First-principles data

crystal; space group; case; theory; calculated band gap [eV]; expt.
AlBr3; P2_1/c; -; HSE06+D3; 5.26; -
phenacite-type Zn2GeO4; -; geometry optimized with r2SCAN; an optimally tuned hybrid with spin-orbit coupling; 5.29; band gap 4.68 eV
Ba2YInSe5; Cmc21; on the r2SCAN+rVV10 structure; B3LYP; 2.34; band gap 2.31 eV (powder, diffuse reflectance)
rock-salt ZrC; Fm-3m; -; HSE06; 0.00; -